BiFeO3 (R3c), +2% biaxial strain in the (10-10) plane, other dimensions held by DFT (LDA) (remark: doubtful) => energy relative to the unstrained structure 8.057 meV/atom
BaPbTi2O6 (P4/mmm), -0.75% biaxial strain in the (001) plane by DFT-PBEsol => ε_⊥ (normal to the (001) plane) 0.581 %
GeBiSbTe4 (#160), biaxial ε_∥ = -1.6%, (0001) plane by rVV10 => ε_⊥ (normal to the (0001) plane) 1.667 %
tetragonal perovskite PTO by rev-vdW-DF2 => harmonic mean of the directional hole effective masses 0.492 m₀, shear modulus (VRH average) 47.83 GPa, E_Hill 119.8 GPa, C11 244.4 GPa, C12 102.0 GPa [experiment: Young's modulus = 81 GPa (298 K), C11 = 235 GPa (perovskite, 300 K, Brillouin scattering), C12 = 101 GPa (single crystal, Brillouin scattering)]
WMo2Si6 (#21), +2% strain along [100], no Poisson relaxation by PET-MAD-S 1.6 (machine-learned potential) (remark: without LO-TO splitting) => top zone-centre optical mode 411 cm-1
In8SeSTe6 (#35), uniaxial strain ∥ [001]: +1% by PET-MAD-S 1.6 (machine-learned potential) => energy relative to the unstrained structure 0.289 meV/atom, stress along the uniaxial loading direction (positive for tension) 0.277 GPa
Mn3ZnF8 (P-42m) by PET-OMat-S (machine-learned potential) (remark: without LO-TO splitting) => top zone-centre optical mode 452 cm-1
Cu2MgWO6 (#146) by PBE+U => maximum local spin moment 0.649 Bohr magnetons
HfSnS4 (#65), uniaxial strain ∥ [100]: +0.75% by optB88-vdW => mean density of states in a window of roughly ±0.2 eV centred on E_F 0.072 states/eV per atom
Mn4SSeTe2 (R3m) by MACE-MPA-0 (machine-learned potential) => lowest optical-branch frequency at the BZ center (negative for an imaginary mode) 31.35 cm-1
La2CdGa (Amm2) by PET-OMAD-S (machine-learned potential) (remark: doubtful: it relaxed to a cell whose proportions differ from the given one's by over 8%) => enthalpy of formation -0.43 eV per atom
ordered Cd0.5Zn0.5O (#156), under 5 GPa by PET-OMat-S+D3(BJ) (machine-learned potential) => lowest optical-branch frequency at the BZ center (negative for an imaginary mode) 56.29 cm-1
La2TiBiO6 (#123) by DFT-PBEsol => mass per unit volume 7.199 g/cm3, average nearest-neighbor distance 2.158 Å, a 4.209 Å, c 8.213 Å, mean distance between the bismuth site and the 6 closest atoms 2.155 Å
IrO2, sheet by DFT (LDA) => calculated E_g 0.00 eV
Al4Ga4P5As3 (#8) by DFT-PBE => mass per unit volume 3.639 g/cm3, average nearest-neighbor distance 2.404 Å, a 13.70 Å, b-axis lattice constant 7.910 Å, c 6.846 Å, conventional unit cell angle β 109.4 deg
HfPtS4 (#156), with the lattice vectors of HfSnS4 by r²SCAN+D3(BJ) => shear modulus (VRH average) 20.47 GPa, E_Hill 48.30 GPa, C11 147.7 GPa, C12 28.21 GPa, C13 1.57 GPa